First-principles data

Al1 Li1 P2 S6, point defect Pb$_\text{P}$ in a sheet, 1 of 8 replaced by MS0 -> theoretical largest energy gap near the Fermi level 1.840 eV, theoretical highest occupied to lowest unoccupied eigenvalue gap 0.443 eV
Al2 Br1 Cl1 Te2 in Cm, neutral Al-site vacancy (next to 1 Br), 36-atom supercell by r2SCAN+D3(BJ) -> theoretical largest energy gap near the Fermi level 1.532 eV, theoretical highest occupied to lowest unoccupied eigenvalue gap 0.000 eV
Ca3 O1 Si1 in Imma, point defect Cd$_\text{Ca}$ (11-fold site), 4.17% Cd substitution by M06-SX -> theoretical largest energy gap near the Fermi level 0.500 eV, theoretical highest occupied to lowest unoccupied eigenvalue gap 0.500 eV [measured: undoped Ca3 O1 Si1 (Imma): band gap 0.87 eV (powder, diffuse reflectance)]
chalcopyrite CuAlSe$_{2}$ in I$\bar{4}$2d, point defect Fe$_\text{Cu}$, 1 of 8 replaced by vdW-DF-cx -> theoretical largest energy gap near the Fermi level 0.881 eV, theoretical highest occupied to lowest unoccupied eigenvalue gap 0.000 eV [measured: undoped CuAlSe2 (I-42d): band gap 2.67 eV (direct)]
ordered PbSe$_{0.25}$Te$_{0.75}$ in Pm, point defect Se$_\text{Te}^{0}$ (site 2 of 3), periodic cell with 32 atoms by DFT-HSE06 (remark: doubtful) -> theoretical largest energy gap near the Fermi level 0.677 eV, theoretical highest occupied to lowest unoccupied eigenvalue gap 0.677 eV
Al2 Ga1 P2 Sb1 in I$\bar{4}$m2 by DSH+SOC -> theoretical largest energy gap near the Fermi level 1.530 eV, theoretical highest occupied to lowest unoccupied eigenvalue gap 1.530 eV
WZ InAs, point defect Al$_\text{In}$, 12.5% Al substitution by mBJ -> theoretical largest energy gap near the Fermi level 0.822 eV, theoretical highest occupied to lowest unoccupied eigenvalue gap 0.822 eV [measured: InAs (wurtzite, P63mc): band gap 0.48 eV (nanostructure, 10 K, polarized photocurrent spectroscopy)]
BaCaSn2O6 in Pmn21, neutral O vacancy (site 1 of 4), 40-atom cell by HISS -> theoretical largest energy gap near the Fermi level 2.397 eV, theoretical highest occupied to lowest unoccupied eigenvalue gap 1.752 eV
ordered Cd$_{0.75}$Zn$_{0.25}$Se$_{0.5}$Te$_{0.5}$ in Pm, point defect S$_\text{Se}$ (next to 3 Cd and 1 Zn), 1 of 8 replaced by TM -> theoretical largest energy gap near the Fermi level 0.691 eV, theoretical highest occupied to lowest unoccupied eigenvalue gap 0.691 eV
Pb7 S3 Se4 in C2/m, point defect As$_\text{S}$ (site 2 of 2), 1 of 9 replaced by DFT-r2SCAN -> theoretical largest energy gap near the Fermi level 0.505 eV, theoretical highest occupied to lowest unoccupied eigenvalue gap 0.000 eV
Cd5 Mg1 Te6 in R3, point defect Te$_\text{i}^{0}$, periodic cell with 24 atoms by DFT-HSE06 -> theoretical largest energy gap near the Fermi level 0.937 eV, theoretical highest occupied to lowest unoccupied eigenvalue gap 0.937 eV
Mg2 O4 Si1 in Cmc2$_{1}$, point defect Bi$_\text{Mg}$ (4-fold site), 1 of 20 replaced by DFT-r2SCAN -> theoretical largest energy gap near the Fermi level 2.642 eV, theoretical highest occupied to lowest unoccupied eigenvalue gap 1.471 eV [measured: undoped Mg2 O4 Si1 (forsterite, Pnma): optical gap 7.5 eV (single crystal, onset of absorption, possibly excitonic, band gap may be higher, optical transmission)]
Ag4TeO4S in P213 by DFT-HSE06 -> theoretical largest energy gap near the Fermi level 1.822 eV, theoretical highest occupied to lowest unoccupied eigenvalue gap 1.822 eV
fergusonite LaNbO4 in C2/c, Ir substituting for Nb, 1 in 4 by DFT-PBEsol (remark: doubtful) -> theoretical largest energy gap near the Fermi level 1.059 eV [measured: undoped LaNbO4 (monoclinic fergusonite, C2/c): band gap 4.35 eV (powder, UV-vis diffuse reflectance)]
MgCd2Hg4Te7 in P1, Al substituting for Hg (site 2 of 4), 1 in 8 by DFT-r2SCAN -> theoretical largest energy gap near the Fermi level 0.495 eV, theoretical highest occupied to lowest unoccupied eigenvalue gap 0.000 eV
SnGe3SeTe3 in Cm by DFT-HSE06 -> theoretical largest energy gap near the Fermi level 0.442 eV, theoretical highest occupied to lowest unoccupied eigenvalue gap 0.442 eV